DFT results

1. CdAu$_{2}$La$_{2}$ in P4/mbm: r2SCAN volume per atom 26.7 Å3/atom
2. SnCuY in P6$_{3}$mc: r2SCAN volume per atom 21.5 Å3/atom
3. low-pressure Mg$_{3}$BN$_{3}$: r2SCAN volume per atom 12.4 Å3/atom [experimental value: volume 12.46 Å³/atom (diffraction)]
4. MnSnP$_{2}$O$_{8}$ in P2$_{1}$/m: r2SCAN+U volume per atom 12.4 Å3/atom